How well do first-principles methods describe SrSc2S4 (Pnma)?

Volume
- calculated, HSE06: 21.61 Å³/atom
- calculated, r2SCAN+rVV10: 21.46 Å³/atom
- calculated, r2SCAN: 21.71 Å³/atom
- measured: 21.44 Å³/atom (diffraction)